PbS4Si [I-4] was studied in GGA-PBEsol, where its bulk modulus B equals 16 GPa. Te [Pm-3m] was studied in GGA-PBE, where its bulk modulus B equals 50 GPa. Experiment gives Te (P3121) a bulk modulus of 23.3 GPa (298 K). Zr4HfCN4 [R3m] was studied in MACE-MPA-0 (machine-learned potential), where its bulk modulus B equals 260 GPa. As2CaGaLi [P3m1] was studied in PBE+D3, where its bulk modulus B equals 50 GPa. MnPtNi [P3m1] was studied in MACE-MPA-0 (machine-learned potential) (remark: not the ground state), where its bulk modulus B equals 151 GPa. rubidium [Im-3m] was studied in r²SCAN, where its bulk modulus B equals 3 GPa. Measurements on it find a bulk modulus of 2.61 GPa (isothermal, diamond anvil cell XRD). Within SevenNet-l3i5 (machine-learned potential), N8NbZr7 [C2/m] is found to have a bulk modulus B of 251 GPa. Within GGA-PBEsol, sodium bismuth sulfide [Cccm] is found to have a bulk modulus B of 48 GPa. Al5GaP2Sb4 [Cm] was studied in PET-OMat-S (machine-learned potential), where its bulk modulus B equals 56 GPa. Within PET-OMAD-S+D3(BJ) (machine-learned potential), wurtzite cadmium selenide is found to have a bulk modulus B of 56 GPa. Measurements on it find a bulk modulus of 53 GPa. CoNiSi6Ti [Imm2] was studied in SevenNet-l3i5 (machine-learned potential), where its bulk modulus B equals 136 GPa. fcc nickel was studied in GGA-PBE, where its bulk modulus B equals 197 GPa. Experimentally, it has a bulk modulus of 177.3 GPa (fcc). In4SSeTe2 [P3m1] was studied in SevenNet-l3i5+D3(BJ) (machine-learned potential), where its bulk modulus B equals 25 GPa. CoCrO4Pt2 [P-1] was studied in PET-OMat-S (machine-learned potential), where its bulk modulus B equals 195 GPa. Within MACE-MPA-0+D3(BJ) (machine-learned potential), GaInS2 [R3m] is found to have a bulk modulus B of 25 GPa. bismuth sulfide [R-3m] was studied in MACE-MPA-0+D3(BJ) (machine-learned potential), where its bulk modulus B equals 30 GPa. In the lab, Bi2S3 (Pnma) shows a bulk modulus of 36.6 GPa (pressure-volume equation of state). Within GGA-PBE, IrTa2 [I4/mcm] is found to have a bulk modulus B of 243 GPa. GaLi2Sr [R-3m] was studied in PET-OMat-S (machine-learned potential), where its bulk modulus B equals 20 GPa. Within SevenNet-0 (machine-learned potential), C2HfO8Zr [I-4m2] is found to have a bulk modulus B of 189 GPa. Within PET-OMat-S (machine-learned potential), perovskite-type BRh3Y is found to have a bulk modulus B of 180 GPa. Cu3InO2 [Cmme] was studied in MACE-MPA-0 (machine-learned potential), where its bulk modulus B equals 68 GPa. Within GGA-PBE, GeSn [P63/mmc] is found to have a bulk modulus B of 47 GPa. Ag2AuIn [P-6m2] was studied in MACE-MPA-0 (machine-learned potential), where its bulk modulus B equals 73 GPa. Within PET-OMAD-S (machine-learned potential), Lu2In3Al3 [Pmm2] is found to have a bulk modulus B of 69 GPa. N3NbTi2 [Immm] was studied in SevenNet-l3i5 (machine-learned potential), where its bulk modulus B equals 304 GPa. Ni3PdPt2Si2 [Pm] was studied in PET-OMat-S (machine-learned potential), where its bulk modulus B equals 193 GPa. gallium arsenide [P63/mmc] was studied in LDA, where its bulk modulus B equals 84 GPa. As measured, GaAs (F-43m) has a bulk modulus of 74.8 GPa. Within GGA-PBE, NaCl-type tin antimonide is found to have a bulk modulus B of 51 GPa. rock-salt KCl [Fm-3m] was studied in GGA-PBEsol, where its bulk modulus B equals 19 GPa. As measured, it has a bulk modulus of 17.4 GPa (ultrasonic). Al2GaN4Sc [P-42m] was studied in PET-OMAD-S+D3(BJ) (machine-learned potential), where its bulk modulus B equals 183 GPa. Hf5Nb3C8 [P4mm] was studied in SevenNet-l3i5 (machine-learned potential), where its bulk modulus B equals 260 GPa. Within MACE-MPA-0 (machine-learned potential), In6Sb5N [P31m] is found to have a bulk modulus B of 48 GPa.